| crystal | symmetry | case | theory | remark | result | experiment |
|---|---|---|---|---|---|---|
| NbMoC2 | P-62m | - | WC | - | electronic DOS in a window of about ±0.4 eV centered on the Fermi energy 0.566 states/eV per atom; formation energy referenced to the P-6m2 phases of MoC and NbC 9.377 meV/atom | - |
| WSi7GeC7 | Cm | close dopant pair | HSE06 hybrid DFT | - | electronic DOS in a window of about ±0.4 eV centered on the Fermi energy 0.105 states/eV per atom | - |
| ZrFe12 | Immm | - | r2SCAN+rVV10 | - | electronic DOS in a window of about ±0.4 eV centered on the Fermi energy 0.579 states/eV per atom; spin polarization near the Fermi level -40.57 %; largest single-site spin moment (m_max) 2.884 Bohr magnetons | - |
| Y2Rh3GaGe4 | P-4m2 | - | DFT (PBEsol) | - | electronic DOS in a window of about ±0.4 eV centered on the Fermi energy 0.484 states/eV per atom | - |
| Ti2Sn2SSe7 | P3m1 | Vac(Se)× center (site 3 of 7), cell size N_atoms = 36 | rVV10 | - | electronic DOS in a window of about ±0.4 eV centered on the Fermi energy 0.393 states/eV per atom | - |
| CaMgY2 | P4mm | W substituting for Ca, 1 in 8 | HSE06 hybrid DFT | - | electronic DOS in a window of about ±0.4 eV centered on the Fermi energy 0.916 states/eV per atom | - |
| MnGa4 | R-3m | - | BEEF-vdW | - | electronic DOS in a window of about ±0.4 eV centered on the Fermi energy 0.365 states/eV per atom; largest single-site spin moment (m_max) 1.146 Bohr magnetons | MnGa4 (cubic PtHg4 type, Im-3m): ordered moment = 0.8 μB (for Mn, 1.5 K, neutron powder diffraction) |
| Nb2AuC | R-3m | neutral Nb interstitial, 28-atom cell | r2SCAN meta-GGA | - | electronic DOS in a window of about ±0.4 eV centered on the Fermi energy 0.480 states/eV per atom | - |
| CsCl-type TiRu | - | - | MS-PBEl | - | electronic DOS in a window of about ±0.4 eV centered on the Fermi energy 0.241 states/eV per atom | - |
| YScGe2 | Pmc21 | neutral Ge vacancy (next to 2 Ge, 3 Sc and 4 Y), 32-atom cell | r2SCAN meta-GGA | - | electronic DOS in a window of about ±0.4 eV centered on the Fermi energy 0.540 states/eV per atom | - |
| Au2Ag3 | C2/m | - | HSE12s | doubtful: the k-mesh, or the interpolation on it, may be too coarse | electronic DOS in a window of about ±0.4 eV centered on the Fermi energy 0.215 states/eV per atom | - |
| Hf3Zr2N5 | Cm | - | TM | - | electronic DOS in a window of about ±0.4 eV centered on the Fermi energy 0.343 states/eV per atom | - |
| Co3In2O8 | C2/m | - | DFT (PBEsol) | - | electronic DOS in a window of about ±0.4 eV centered on the Fermi energy 0.617 states/eV per atom; spin polarization near the Fermi level -32.37 %; Hill shear modulus 69.24 GPa; E_Hill 185.3 GPa; largest single-site spin moment (m_max) 0.341 Bohr magnetons; polycrystalline Poisson's ratio ν (Hill average) 0.339 | - |
| RhAgF6 | R-3 | Li(Ag) center, 1 in every 4 substituted | HSE06 hybrid DFT | - | electronic DOS in a window of about ±0.4 eV centered on the Fermi energy 0.094 states/eV per atom; spin polarization near the Fermi level -92.78 %; net spin magnetisation per cell 8 Bohr magnetons; largest single-site spin moment (m_max) 1.080 Bohr magnetons | - |
| Ti4Nb4Si5Ge3 | Pm | As(Si) center (site 3 of 5), 1 in every 10 substituted | DFT (PBEsol) | - | electronic DOS in a window of about ±0.4 eV centered on the Fermi energy 0.548 states/eV per atom | - |
| AgZn4 | I4/mmm | Vac(Zn)× center (next to 12 Zn), cell size N_atoms = 25 | HISS | - | electronic DOS in a window of about ±0.4 eV centered on the Fermi energy 0.216 states/eV per atom | - |
| Ta4NbAu | Amm2 | - | r2SCAN meta-GGA | - | electronic DOS in a window of about ±0.4 eV centered on the Fermi energy 0.843 states/eV per atom; formation energy referenced to the Cmmm phases of Nb5Au and Ta5Au -6.745 meV/atom | - |
| Pd20AgAu3 | I4/mmm | - | HSE06 hybrid DFT | - | electronic DOS in a window of about ±0.4 eV centered on the Fermi energy 0.966 states/eV per atom | - |
| hexagonal TiB2 | - | Al(Ti) center, 1 in every 8 substituted | HSEsol | - | electronic DOS in a window of about ±0.4 eV centered on the Fermi energy 0.099 states/eV per atom | - |
| SrCa2Pt9 | C2/m | Mg substituting for Ca, 1 in 6 | DFT (PBEsol) | - | electronic DOS in a window of about ±0.4 eV centered on the Fermi energy 0.581 states/eV per atom | - |
| Pd7Au6Sn3 | P4/mmm | Vac(Sn)× center (next to 12 Pd), cell size N_atoms = 32 | r2SCAN+SOC | - | electronic DOS in a window of about ±0.4 eV centered on the Fermi energy 0.400 states/eV per atom | - |
| NbIr7 | Fm-3m | - | r2SCAN+SOC | - | electronic DOS in a window of about ±0.4 eV centered on the Fermi energy 0.723 states/eV per atom | - |
| LaScAgGa | F-43m | - | HSE06 hybrid DFT | - | electronic DOS in a window of about ±0.4 eV centered on the Fermi energy 0.594 states/eV per atom | - |
| FeCo2Ga | P4/mmm | Vac(Ga)× center, cell size N_atoms = 32 | DFT (PBEsol) | - | electronic DOS in a window of about ±0.4 eV centered on the Fermi energy 0.734 states/eV per atom; spin polarization near the Fermi level -19.55 %; net spin magnetisation per cell 37.97 Bohr magnetons; largest single-site spin moment (m_max) 2.757 Bohr magnetons | - |
| YScCu | I4mm | Vac(Sc)× center, cell size N_atoms = 27 | DFT (PBEsol) | - | electronic DOS in a window of about ±0.4 eV centered on the Fermi energy 1.173 states/eV per atom | - |
| La6CoTe2 | P31m | - | DFT-LDA | - | electronic DOS in a window of about ±0.4 eV centered on the Fermi energy 1.021 states/eV per atom | - |
| MnFe6CoB4 | Cmm2 | - | r2SCAN meta-GGA | - | electronic DOS in a window of about ±0.4 eV centered on the Fermi energy 0.469 states/eV per atom; spin polarization near the Fermi level -34.78 %; largest single-site spin moment (m_max) 2.828 Bohr magnetons | - |
| La5Pt2Sn | Fmmm | K substituting for La (3-fold site), 1 in 20 | DFT (PBEsol) | - | electronic DOS in a window of about ±0.4 eV centered on the Fermi energy 1.028 states/eV per atom | - |
| W2B | I4/mcm | - | DFT-LDA | - | electronic DOS in a window of about ±0.4 eV centered on the Fermi energy 0.553 states/eV per atom | - |
| Sr2Pd3 | C2/c | Ba(Sr) center, 1 in every 12 substituted | DFT (PBEsol) | - | electronic DOS in a window of about ±0.4 eV centered on the Fermi energy 0.319 states/eV per atom | - |
| Cr2NiCN | Cmc21 | - | DFT (PBEsol) | - | electronic DOS in a window of about ±0.4 eV centered on the Fermi energy 0.765 states/eV per atom | - |
| TaNb2MoS8 | Pmm2 | - | GFN1-xTB (tight binding) | - | electronic DOS in a window of about ±0.4 eV centered on the Fermi energy 0.697 states/eV per atom | - |